First-principles data

Crystal & Space group & Case & Theory & Remark & Computed minimum direct band gap [eV] & experiment \\
\hline
SrWS4 & #88 & - & DFT-PBEsol & - & 1.131 & - \\
AuLiF6 & R-3 & on the lattice of AuAgF6 & DFT-PBEsol & doubtful: two programs disagree under PBEsol & 2.057 & - \\
alpha-germanium monosulfide & - & -1.6% uniaxial strain parallel to [001] & DFT-HSE06 & - & 1.735 & unstrained GeS (Pnma): smallest direct gap 1.6 eV (single crystal, room-temperature absorption) \\
lithium peroxide & #12 & - & DFT-HSE06 & - & 5.153 & LiO (P63/mmc): optical gap 3.0 eV (powder, 295 K, UV/Vis diffuse reflectance) \\